DFT results

* orthorhombic SiCN<sub>2</sub>H<sub>5</sub>BrCl<sub>2</sub> (space group Pmm2, no. 25), at a pressure of 2 GPa: HSE06@PBE calculated direct band gap 1.453 eV
* rhombohedral SrTiO<sub>3</sub> (space group R3m, no. 160): WC calculated direct band gap 2.336 eV [experimental value: SrTiO3 (Pm-3m): smallest direct gap 3.85 eV (spectroscopic ellipsometry at room temperature)]
* cubic TiPdSn (space group F-43m, no. 216), at the lattice parameters of HfPdSn: GW (G0W0@PBE) calculated direct band gap 1.360 eV
* trigonal SiSe<sub>2</sub> (space group P3<sub>1</sub>21, no. 152), -0.5% equibiaxial strain in (0001): RPBE calculated direct band gap 1.852 eV
* wurtzite CuI: GW (G0W0@LDA) calculated direct band gap 1.953 eV [experimental value: CuI (F-43m): band gap 3.0 eV]
* monoclinic CdSnO<sub>3</sub> (space group C2/m, no. 12): mBJ calculated direct band gap 2.131 eV [experimental value: CdSnO3 (Pnma): band gap 3.0 eV (powder)]
* AlBN2 (space group Imm2), +1.6% uniaxial strain along [010]: LDA calculated direct band gap 2.660 eV
* In2GaAlO6 (space group P-6m2), -1% biaxial strain in the (11-20) plane: GGA-PBEsol calculated direct band gap 2.189 eV
* tetragonal SnSi<sub>2</sub> (space group I-4m2, no. 119): r²SCAN calculated direct band gap 0.473 eV
* cubic ordered Cd<sub>0.5</sub>Zn<sub>0.5</sub>Ga<sub>2</sub>O<sub>4</sub> (space group F-43m, no. 216): rSCAN calculated direct band gap 2.586 eV
* Zn2SnGeO6 (space group C2/m), +2% uniaxial strain along [001], other dimensions held: GGA-PBE calculated direct band gap 1.417 eV
* BaPbZr2O6 (space group P4/mmm), +1.6% uniaxial strain along [001]: GGA-PBEsol calculated direct band gap 3.342 eV
* orthorhombic NaNbO<sub>3</sub> (space group Amm2, no. 38): HSE calculated direct band gap 4.366 eV [experimental value: NaNbO3 (Pbcm): smallest direct gap 4.45 eV (295 K, spectroscopic ellipsometry)]
* BiSbSeTe2 (space group R3m), at 6 GPa: HSE06@PBE (remark: doubtful: the gap is so narrow that the bands may be crossed or inverted) calculated direct band gap 0.063 eV
* CuAu-ordered Ga<sub>0.5</sub>Al<sub>0.5</sub>N: PBE+D3(BJ) calculated direct band gap 2.808 eV
* AlBP2 (space group R3m): LDA calculated direct band gap 1.624 eV
* ordered SnGePI<sub>0.5</sub>Br<sub>0.5</sub>, freestanding sheet, biaxial in-plane strain ε = +1.5%: HSE calculated direct band gap 1.492 eV
* Al2PCl2Br (space group P2/m): r²SCAN+rVV10 calculated direct band gap 2.263 eV
* trigonal Sc<sub>2</sub>Ge<sub>2</sub>Te<sub>5</sub> (space group P-3m1, no. 164), -0.5% equibiaxial strain in (11-20): r²SCAN+rVV10 calculated direct band gap 0.740 eV
* hexagonal Na<sub>4</sub>NBr (space group P-6m2, no. 187): PBE0 calculated direct band gap 0.640 eV
* rhombohedral ordered In<sub>0.5</sub>Ga<sub>0.5</sub>AlO<sub>3</sub> (space group R3, no. 146), uniaxially strained by +2.4% along [0001]: GGA-PBE calculated direct band gap 3.045 eV
* 2H-AlP: PBE0@PBE calculated direct band gap 3.945 eV [experimental value: AlP (zincblende, F-43m): smallest direct gap 3.63 eV (4 K, optical)]
* ilmenite-type MgTiO<sub>3</sub>: WC calculated direct band gap 3.572 eV [experimental value: band gap 3.7 eV (298 K)]
* 1T-SnS<sub>2</sub>: HSE06@PBE calculated direct band gap 2.595 eV [experimental value: smallest direct gap 2.88 eV (optical measurement)]
* AlB2N2P (space group Cm): GW (G0W0@PBE) calculated direct band gap 3.019 eV
* rutile HfO<sub>2</sub> (space group P4<sub>2</sub>/mnm, no. 136): GW (G0W0@LDA) calculated direct band gap 5.857 eV [experimental value: HfO2 (phase not stated): smallest direct gap 5.9 eV]
* Sb<sub>2</sub>OS<sub>2</sub>, freestanding sheet, +2.4% in-plane uniaxial strain perpendicular to the shortest lattice vector: GGA-PBEsol calculated direct band gap 1.929 eV
* orthorhombic ordered Sn<sub>0.5</sub>Ge<sub>0.5</sub>O<sub>2</sub> (space group Pmn2<sub>1</sub>, no. 31), ε = +2% along [100], all other strain components zero: PBE0@PBE calculated direct band gap 3.202 eV
* rhombohedral NaVS<sub>3</sub> (space group R3c, no. 161): mBJ calculated direct band gap 0.783 eV
* monoclinic In<sub>2</sub>AlP<sub>2</sub>As (space group Cm, no. 8), ε = +2% along [010], all other strain components zero: GGA-PBEsol calculated direct band gap 0.817 eV
* monoclinic ordered SnS<sub>0.25</sub>Se<sub>0.75</sub> (space group Pm, no. 6), uniaxially strained by +1% along [001]: rev-vdW-DF2 calculated direct band gap 0.786 eV [experimental value: unstrained SnS0.25Se0.75 (alloy, Pnma): band gap 0.99 eV (77 K)]
* trigonal ordered Ge<sub>0.25</sub>Si<sub>0.75</sub>O<sub>2</sub> (space group P3, no. 143), ε = -4.5% along [1-100], all other strain components zero: HSE06@PBE calculated direct band gap 6.758 eV